rhombohedral MgPb3Se2Te2 (R3m), neutral Te-on-Pb antisite defect (TePb) (site 2 of 3), 32-atom supercell, referenced to the pure elements
functional: MACE-MPA-0 (machine-learned potential)
formation energy: 1.71 eV

tetragonal ordered Cd0.25Hg0.25Zn0.5Te (I-4)
functional: SCAN+rVV10
directional harmonic mean hole mass ⟨1/m_h*⟩⁻¹: 0.135 m0
HgZnTe2–CdZnTe2 mixing energy (I-42d endmembers as reference): 0.966 meV/atom

triclinic SbN2Te2 (P-1), neutral Sb vacancy (VSb), periodic cell with 35 atoms
functional: MS1
near-Fermi-level density of states (DOS, window half-width ≈ 0.4 eV): 0.247 states/eV per atom

tetragonal TiS2 (I41/amd), Ru-on-Ti substitution (RuTi), substituted fraction x = 1/8
functional: PBEsol+DMFT
largest local d moment surviving at long times in the paramagnet: 0.391 μB
maximum instantaneous local moment of a d shell: 1.442 μB

rhombohedral TeO3 (R-3c), Mn-on-Te substitution (MnTe), doped with 25% manganese
functional: DFT-PBEsol
remark: doubtful
theoretical largest gap near E_F: 0.280 eV
expt.: undoped TeO3 (VF3-type rhombohedral (phase I, beta-TeO3), R-3c): band gap 3.25 eV (powder)

monoclinic Sc2InN3 (P2/m), neutral In-on-Sc antisite defect (InSc) (site 1 of 3), periodic cell with 24 atoms
functional: revM06
theoretical largest gap near E_F: 4.243 eV
theoretical HOMO-LUMO gap: 4.243 eV

monoclinic NaSbS2 (C2/c), (001) surface, 5.7 Å film
functional: DFT-r2SCAN
ionisation energy: 5.27 eV

monoclinic Sc4GeAsTe2 (P2/m), neutral Ge-on-Sc antisite defect (GeSc) (next to 1 As, 2 Ge and 3 Te), periodic cell with 32 atoms
functional: r2SCAN+SOC
near-Fermi-level density of states (DOS, window half-width ≈ 0.4 eV): 0.296 states/eV per atom

Pd2In (C2/m), (110) surface, 14.7 Å film
functional: DFT-HSE06
near-Fermi-level density of states (DOS, window half-width ≈ 0.2 eV): 0.256 states/eV per atom

ilmenite-type CaSnO3, Bi-on-Ca substitution (BiCa), substituted fraction x = 1/8
functional: DFT-r2SCAN
lattice parameter a: 5.553 Å
c-axis lattice parameter: 15.29 Å
average distance from the dopant site to its 6 nearest neighbors: 2.411 Å
lattice volume change on a per-atom basis: 1.806 %

monoclinic Al2O3 (Cm), neutral Al vacancy (VAl), 30-atom cell, O-rich growth conditions
functional: DFT-r2SCAN
formation energy: 5.53 eV

CrCo5 (Pm)
functional: PBEsol+DMFT
theoretical band gap E_g: 0.00 eV